Computed values

ZnF₂ (zinc fluoride) (Fm3̄m, cubic) by r²SCAN => V/N 10.3 A^3/atom; vs experimental value: ZnF2 (P42/mnm): volume = 11.56 Å³/atom (293 K, diffraction)
Ge₃C (1 0 0) surface (P4̄m2, tetragonal), 16.3 Å film by GGA-PBEsol => surface energy per unit area 0.63 J/m²
KSbSe₂ (0 0 1) surface (P2/c, monoclinic), 18.8 Å film by GGA-PBE => electron affinity (EA) 3.82 eV
Th₂SiGe, thin (010)-oriented layer, about 12 Å thick (on the ordered crystal's own axes), with Sc for the outermost Th by GGA-PBEsol => electron work function 3.72 eV
Y₂O₃ (yttrium oxide) (P6/mmm, hexagonal), Vac_Y⁰ defect, 30-atom cell by GGA-PBEsol => total spin magnetic moment of the cell 2.986 Bohr magnetons, max. atomic spin moment m_s 0.167 Bohr magnetons
zinc blende gallium arsenide by MS2 => V/N 23.0 A^3/atom; vs experimental value: volume = 22.59 Å³/atom (diffraction)
V2CN (P4/mmm), (110) surface, 4.1 Å film by r²SCAN => electron work function 3.68 eV
cubic perovskite NbSrO₃ by r²SCAN => D(E) averaged from about 0.4 eV below to about 0.4 eV above E_F 0.244 states/eV per atom, VRH shear modulus G 89.91 GPa, Young's modulus (Voigt–Reuss–Hill average) 233.0 GPa, second-order elastic constant C11 375.5 GPa, second-order elastic constant C12 97.67 GPa, second-order elastic constant C44 66.71 GPa
hafnium zirconium titanium silicide HfZrTi₂Si₈ (Cm, monoclinic) by TPSS => D(E) averaged from about 0.4 eV below to about 0.4 eV above E_F 0.287 states/eV per atom
powellite (calcium molybdate), (0 0 1) surface, 11.6 Å film by GGA-PBE => average nearest-neighbor distance 1.889 Å, z_max − z_min of the slab's atomic positions 10.58 Å, minimum distance between any two atoms 1.760 Å
In2TaVO8 (Amm2) by GGA-PBE => formation energy per atom -2.14 eV per atom
hafnium tantalum carbide Hf₄TaC₅ (I4/m, tetragonal) by revPBE => formation energy per atom -0.94 eV per atom
Mg2Be4P3N (Cm), (010) surface, 5.3 Å film by HSE06@PBE => calculated smallest valence-to-conduction band gap at the same k-point 1.520 eV
Al₄Sb₃As (P4̄3m, cubic) by PET-OMat-S (machine-learned potential) => VRH shear modulus G 30.33 GPa, Young's modulus (Voigt–Reuss–Hill average) 76.11 GPa, maximum phonon frequency at Γ (simulation cell) 341.4 cm⁻¹, mixing enthalpy with respect to F4̄3m AlSb and F4̄3m AlAs 20.61 meV per atom
Ga₂InAs₂Sb (Cm, monoclinic), Zn_Ga defect, under -1% of biaxial strain in the (001) plane (on the ordered crystal's own axes), 1 in 10 by MACE-MPA-0 (machine-learned potential) => energy of substitution 0.02 eV
LaYO₃ (lanthanum yttrium oxide) (P3̄m1, trigonal), N_O defect (next to 4 Y), 5.56% N by GGA-PBEsol => a-axis lattice constant 3.790 Å, lattice parameter c 11.85 Å, mean distance between the dopant and its 4 nearest neighbours 2.279 Å, change in average atomic volume 0.626 %